[r2SCAN+D4] beryllonite (sodium beryllium phosphate) in P2_1/c: static k value = 6.3
[r2SCAN0] catangasite (calcium tantalum gallium silicate): static k value = 21.4 [expt.: static permittivity = 18.2 (langasite structure, ordered, single crystal, along a, 298 K, component 11)]
[revPBE+D3] trigonal elemental selenium in P3_221: static k value = 33.2 [expt.: static permittivity = 8.5 (trigonal)]
[RPBE] wolframite-type manganese(II) molybdate: static k value = 24.0 [expt.: MnMoO4 (C2/m): static permittivity = 8.5 (ceramic, microwave frequency)]
[DFT-PBE] aluminium molybdate in P2_1/c: static k value = 7.0
[B3LYP] BaMgF4 in Cmc21: static k value = 12.1 [expt.: BaMgF4 (Cmc21): static permittivity = 10 (film)]
[r2SCANh] chalcopyrite zinc silicon diarsenide: static k value = 11.8
[BLYP] fluorite-type strontium dichloride: static k value = 9.1 [expt.: static permittivity = 9.19 (298 K)]
[DFT-PBE] 1:2 ordered perovskite barium magnesium tantalum oxide: static k value = 34.9 [expt.: static permittivity = 25 (polycrystal, microwave permittivity)]
[PBE0] CaTe2O5 in P2_1/c: static k value = 12.1 [expt.: CaTe2O5 (phase not stated): static permittivity = 19.3 (ceramic, at 10 GHz)]
[RPBE] zincblende boron monophosphide: static k value = 9.2 [expt.: static permittivity = 11]
[r2SCAN, with HSE06's ε∞] barium nickel tetrafluoride in Cmc2_1: static k value = 10.1
[DFT-r2SCAN] double perovskite strontium aluminum niobate: static k value = 25.7 [expt.: static permittivity = 19 (ceramic, at 8.3 GHz, sintered in oxygen)]
[PBE0] LiMgVO4 in Cmcm: static k value = 9.2 [expt.: static permittivity = 9.1 (microwave dielectric measurement)]
[revPBE] diamond (carbon): static k value = 5.9 [expt.: static permittivity = 5.66 (diamond, single crystal, at 1 kHz)]
[DFT-HSE06] Ba3ZnSb2O9 in P63/mmc: static k value = 22.8 [expt.: static permittivity = 13 (ceramic, at 7.7 GHz)]
[HSEsol] dolomite CaMg(CO3)2 in R-3: static k value = 7.3 [expt.: static permittivity = 6.8 (dolomite, at GHz frequency)]
[DFT-r2SCAN] alpha-BIBO in C2: static k value = 8.6 [expt.: static permittivity = 12 (α, single crystal, 298 K, component eps11, constant stress)]
[PBE+D3] corundum-type Mg4Ta2O9: static k value = 12.5 [expt.: static permittivity = 10 (ceramic, microwave frequency)]
[r2SCAN+rVV10] MgTe2O5 in Pbcn: static k value = 14.8 [expt.: static permittivity = 10.5 (ceramic, at 5.3 GHz)]
[r2SCAN+U, with HSE06's ε∞] triphylite (lithium iron(II) phosphate): static k value = 8.2
[DFT-PBEsol] zincblende beryllium telluride: static k value = 8.6